First-principles data

PdNiS2 (Pmm2), on the lattice of PdPtS2; GGA-PBEsol; mean NN distance: 2.267 Å; ⟨dNN⟩ (Ni site, 4-fold coordination): 2.255 Å
Hg2 Mg2 S3 Se1 (P3m1); SevenNet-l3i5 (machine-learned potential); incompressibility: 48 GPa
Ge2 Sc2 Se5 (P-3m1); HSE; calculated min. direct gap: 1.270 eV
Al1 Ga2 N3 (P3m1); GGA-PBEsol; V/N: 11.1 Å³/atom
W2NbReS8 (P3m1); PBE+D3(BJ); net magnetic moment μ: 0.03 μ_B/atom
Na2 O4 Ta1 Zn1 (P-6m2); PW91; V/N: 14.4 Å³/atom
Cd5 Hg1 Se5 Te1 (Cm); PET-MAD-S 1.6 (machine-learned potential); incompressibility: 45 GPa
KAsF6 (potassium hexafluoroarsenate) (R-3); RPBE; calculated min. direct gap: 5.224 eV
Co1 Ni1 Ru2 Si8 (Cm); PET-OMat-S (machine-learned potential) (remark: without LO-TO splitting); maximum zone-center phonon frequency (no LO-TO splitting): 397 cm^-1
zinc-blende gallium(III) nitride (F-43m); GGA-PBEsol; V/N: 11.4 Å³/atom; vs experimental value: GaN (P63mc): volume = 11.52 Å³/atom (diffraction)
Ge1 O3 S1 (P21/m); DFT-LDA (remark: doubtful: it relaxed to a cell whose proportions differ from the given one's by over 8%); V/N: 12.3 Å³/atom
Au1 Cu9 In2 (P3m1); SevenNet-l3i5 (machine-learned potential); G_VRH: 23.72 GPa; polycrystalline Young's modulus (Hill): 66.27 GPa; second-order elastic constant C11: 131.1 GPa; second-order elastic constant C12: 104.5 GPa; second-order elastic constant C13: 80.78 GPa; second-order elastic constant C33: 170.8 GPa